First-principles data

According to optB88-vdW, TiReS4 (P-3m1) (on the lattice of WReS4) (remark: doubtful) has a density of states within about 0.4 eV of the Fermi energy of 0.562 states/eV per atom. At the MACE-MPA-0 (machine-learned potential) level, tetragonal Sr2ScNbO6 (strontium scandium niobium oxide) (#123) shows a Hill-averaged shear modulus GH of 84.20 GPa, an isotropic Young's modulus in the Voigt–Reuss–Hill (VRH) scheme of 212.1 GPa, an elastic modulus C11 of 305.9 GPa, an elastic modulus C12 of 74.44 GPa, an elastic modulus C13 of 74.53 GPa and an elastic modulus C33 of 268.2 GPa. According to HSE06@PBE, Ca3PH3 (Pm-3m) (on the lattice of Ca3PF3) has a calculated minimum direct band gap of 3.909 eV. According to GFN1-xTB (tight binding), MnP-type nickel monosilicide (#62) (+2.4% uniaxial strain parallel to [001]) (remark: doubtful: it relaxed to a cell whose proportions differ from the given one's by over 8%) has an elastic strain energy of 2.196 meV atom⁻¹ and a uniaxial stress (+ tensile, − compressive) of 1.560 GPa. According to rev-vdW-DF2, hexagonal TaCdSe2 (tantalum cadmium selenide) (#187) has a bulk elastic modulus of 44 GPa. According to GW (G₀W₀@LDA), MgS (F-43m) (+1.5% uniaxial strain along [111], other dimensions held) has a calculated minimum direct band gap of 4.942 eV. According to HSE06@PBE, scheelite-type strontium tungsten oxide (under 2.5 GPa pressure) has a calculated band gap of 6.34 eV. At the SevenNet-0 (machine-learned potential) level, rhombohedral potassium iodate (initialized in the R3m phase) (remark: doubtful) shows a relative energy vs. the P1 polymorph of 5.89 meV atom⁻¹. According to DFT-r2SCAN, Fe3Pt2 (P4/mmm) (no spin) (remark: doubtful: it includes the strain energy of another functional's geometry) has a ΔE relative to the FM-initialized calculation of 1253 meV per Fe atom. According to DFT-PBE, Nb3P (I-42m) (remark: doubtful: it includes the strain energy of another functional's geometry) has an E_f of -0.60 eV per atom. At the GW (G₀W₀@PBE) level, chalcopyrite BeSiN2 (I-42d) shows a calculated minimum direct band gap of 5.053 eV. At the DFT (LDA) level, monoclinic HgZn5Se6 (mercury zinc selenide) (#6) (under biaxial strain of +1% in the (001) plane) shows an electron band mass of 0.06 m₀. According to DFT-PBEsol, trigonal LaSbIn2O6 (#164) has an electron band mass of 0.66 m₀. According to DFT-PBEsol, PtPN3 (Amm2) has a volume of 15.3 A^3/atom. According to HSE06@PBE, rhombohedral aluminium sulphide (#167) (under biaxial strain of +3% in the (0001) plane) has a calculated band gap of 3.39 eV. In the lab, unstrained Al2S3 (wurtzite) shows a band gap of 4.1 eV (298 K). At the PET-OMAD-S (machine-learned potential) level, monoclinic Si4C (#8) (under biaxial strain of +1% in the (0001) plane) shows a volume of 15.9 A^3/atom. At the DFT-PBEsol level, hexagonal beryllium (#194) (under 8 GPa pressure) shows a volumetric change of -5.701 %. At the DFT-PBE level, Cu4V3Sn4 (Immm) shows an E_f of 0.26 eV per atom. According to DFT (LDA), monoclinic In5GaP6 (indium gallium phosphide) (#6) (-4.5% uniaxial strain parallel to [010]) has an elastic strain energy of 15.75 meV atom⁻¹ and a uniaxial stress (+ tensile, − compressive) of -4.720 GPa. At the rev-vdW-DF2 level, trigonal lithium metathioborate (#156) (remark: doubtful: the k-points may have missed a band edge, or a crossing of bands) shows a calculated band gap of 0.88 eV. At the LDA (VWN) level, fcc Y (Fm-3m) shows a density of states within about 0.2 eV of the Fermi energy of 1.451 states/eV per atom and a ⟨vF⟩ of 3.760 10⁵ m/s. At the DFT-r2SCAN level, umangite (Cu3Se2) ((001) in-plane biaxial strain of +2%, no out-of-plane cell relaxation) shows a mean nearest-neighbor separation of 2.468 Å, a minimum distance from Cu to its nearest neighbors of 2.446 Å and a maximum first-shell bond length around copper of 2.689 Å. According to DFT-r2SCAN, orthorhombic Ca3Mn2O7 (calcium manganese oxide) (#36) (-1.5% uniaxial strain parallel to [001]) has a calculated band gap of 1.01 eV. Experiment gives unstrained Ca3Mn2O7 (Cmc21) a band gap of 1.29 eV (polycrystal, 295 K, diffuse reflectance). According to HSE06@PBE, trigonal WMo3S3Se5 (#156) has a calculated minimum direct band gap of 2.077 eV. At the DFT-PBE level, cubic Rb4ZrSe4 (rubidium zirconium selenide) (#215) (under biaxial strain of -1% in the (110) plane) (remark: doubtful) shows an electron band mass of 0.45 m₀. According to DFT-PBE, tetragonal TaNbCN (#123) (under biaxial strain of -2.4% in the (001) plane) has a volume of 10.6 A^3/atom. According to PBEsol+U, tetragonal V2AsPO8 (#82) (in the unit cell of Al2AsPO8) has a largest single-site spin moment (m_max) of 1.880 μB. At the DFT-PBEsol level, rhombohedral ordered Cd0.2Zn0.8Se (#160) shows a lattice constant a of 4.044 Å, a c-axis length of 49.87 Å, a theoretical density of 5.423 g cm⁻³ and a mean nearest-neighbor separation of 2.457 Å. According to DFT-PBE, MoGe3 (Pm-3n) has a density of states within about 0.2 eV of the Fermi energy of 0.554 states/eV per atom. At the PET-OMat-S (machine-learned potential) level, orthorhombic CuHfTiAs3 (copper hafnium titanium arsenide) (#25) shows a volume of 17.3 A^3/atom. According to LAK, rutile tin(IV) oxide ((001) in-plane biaxial strain of +3.6%, no out-of-plane cell relaxation) has an elastic strain energy of 36.03 meV atom⁻¹ and an average of the two in-plane principal stresses (tension taken as positive) of 12.21 GPa. According to PET-OMat-S (machine-learned potential), orthorhombic iron(III) titanate (#36) (-1.5% uniaxial strain parallel to [100]) has a volume of 11.8 A^3/atom. Experimentally, unstrained Fe2TiO5 (C2/c) has a volume of 10.43 Å³/atom (diffraction).